| crystal | space group | case | method | remark | result | observed |
|---|---|---|---|---|---|---|
| CrBiO3 | Pm-3m | - | N12 | - | V/N 11.1 Å^3/atom | CrBiO3 (C2/c): volume = 11.77 Å³/atom (80 K, diffraction) |
| ordered W0.75Mo0.25O3 | I4mm | uniaxial [100] strain of -1.2% | DFT (r2SCAN) | - | lowest photon energy hν with α ≥ 10 μm⁻¹ 2.158 eV; R at 589 nm 23.89 %; index of refraction at 589 nm 2.832; index of refraction at 193 nm 1.469; optical extinction coefficient at a wavelength of 193 nm 0.959 | - |
| CSi5 | R32 | +1% biaxial strain parallel to (0001), zero out-of-plane strain | N12 | - | strain energy per atom 2.655 meV atom⁻¹; average in-plane stress (tensile positive) 2.880 GPa | - |
| cobalt(III) selenide | R-3 | - | DFT (PBEsol) | doubtful | density of electronic states g(E) within roughly 0.2 eV on either side of the Fermi level 0.655 states/eV per atom; spin polarization P close to the Fermi level -23.08 % | - |
| TiBrI2 | Ama2 | uniaxial [010] strain of +3% | r²SCAN+D3(BJ) | - | total magnetic moment per atom 0.25 μ_B/atom | - |
| NiFe5Re | R3m | - | DFT (PBEsol) | - | computed bandgap energy 0.00 eV | - |
| GaFe4 | I4/m | - | N12 | doubtful: it includes the strain energy of another functional's geometry | ΔHf -0.10 eV per atom | - |
| TaPb2YO6 | I4/m | pressure: 6 GPa | hybrid DFT (HSE06) | - | computed bandgap energy 2.98 eV | - |
| ReCaSb2 | P4/nmm | - | DFT (PBEsol) | - | lowest optical phonon frequency at Γ (imaginary shown as negative) -75.13 cm^-1 | - |
| PtHfS2Se2 | Cm | - | SCAN+rVV10 | - | conduction-band effective mass 0.41 m_e | - |
| RhCo2Fe | I-4m2 | - | HISS | - | total magnetic moment per atom 1.98 μ_B/atom | - |
| C28H16S2 | P2_1/c | pressure: 1.5 GPa | HSE06+D3(BJ) | without LO-TO splitting | highest optical phonon frequency at Γ 3308 cm^-1 | - |
| SrAgAs | Immm | - | hybrid DFT (HSE06) | - | B0 49 GPa | - |
| Al5NiCoTa | Pmm2 | - | SOGGA11 | - | computed bandgap energy 0.00 eV | - |
| Ru2LaSrGe2 | P4mm | under +4.5% shear between [100] and [001] | DFT (r2SCAN) | - | computed bandgap energy 0.00 eV | - |
| SbP3N4 | Cm | - | DFT (r2SCAN) | - | average distance from the P site to its first coordination shell 1.699 Å | - |
| PdRb2BrCl2I | Amm2 | - | hybrid DFT (HSE06) | - | computed lowest direct band-gap energy E_dir 2.369 eV | - |
| C7H13Cl2N | P212121 | at 1 GPa | r²SCAN+D3(BJ) | - | lowest optical phonon frequency at Γ (imaginary shown as negative) 30.31 cm^-1 | - |
| Mn2Fe3Pt2Ni | Pmm2 | at 3 GPa | PBEsol+DMFT | not the ground state | largest local d moment surviving at long times in the paramagnet 3.675 μ_B; highest instantaneous on-site magnetic moment of the d electrons 3.819 μ_B | - |
| InAsS3Se | P1 | same cell size and shape as InPS3Se | DFT (r2SCAN) | - | conduction-band effective mass 0.72 m_e | - |
| NiCo2Ru2 | I4mm | - | DFT (r2SCAN) | doubtful | elastic stiffness constant C44 172.9 GPa; Poisson's ratio νH in the Hill approximation 0.280; polycrystalline longitudinal sound velocity 5.907 km/s; speed of sound (shear waves, polycrystal) 3.266 km/s; Debye temperature from elastic constants 473.7 K | - |
| Au3AgIn2 | P3m1 | - | DFT (PBEsol) | - | ΔHf -0.03 eV per atom | - |
| Cu2CdHfSe4 | Ama2 | - | SevenNet-0 (machine-learned potential) | - | ΔHf -0.58 eV per atom | - |
| FeCo4Ni4 | I4/mmm | - | DFT (PBEsol) | - | ΔHf -0.01 eV per atom | - |
| ordered GeS1.5Se0.5 | - | nanosheet, same cell size and shape as Sn2S3Se | DFT (LDA) | - | computed bandgap energy 0.46 eV | - |
| MoTa2O8 | Cmm2 | (100)-plane biaxial strain: +0.8% | DFT (PBEsol) | - | mh* (harmonic average over directions) 2.458 m_e; strain energy per atom 2.079 meV atom⁻¹; average in-plane stress (tensile positive) 3.188 GPa | - |
| Mo5Hf | Cmmm | same cell size and shape as VMo5 | DFT (r2SCAN) | - | density of electronic states g(E) within roughly 0.2 eV on either side of the Fermi level 0.420 states/eV per atom; G_Hill 129.5 GPa; isotropic Young's modulus in the Voigt–Reuss–Hill (VRH) scheme 341.2 GPa; Poisson's ratio νH in the Hill approximation 0.318; polycrystalline longitudinal sound velocity 6.361 km/s; speed of sound (shear waves, polycrystal) 3.289 km/s | - |
| GaAlBP3 | Cm | - | PET-OMAD-S (machine-learned potential) | - | V/N 17.0 Å^3/atom | - |
| Hf3Ta2N5 | C2/m | - | LAK | - | density of electronic states g(E) within roughly 0.2 eV on either side of the Fermi level 0.272 states/eV per atom | - |
| NbAg3 | P4/nmm | -1.5% uniaxial strain along [001] | hybrid DFT (HSE06) | - | density of electronic states g(E) within roughly 0.2 eV on either side of the Fermi level 0.370 states/eV per atom | - |
| MgCd2Te3 | C2 | - | DD-RSH-CAM+SOC | - | computed bandgap energy 1.50 eV | - |
| W2Mo2CrN5 | P-6m2 | P3m1 order with 18% unlike pairs | DFT (r2SCAN) | - | density of electronic states g(E) within roughly 0.4 eV on either side of the Fermi level 0.640 states/eV per atom; energy relative to the P3m1 ordering with 9% unlike pairs 9.427 meV atom⁻¹ | - |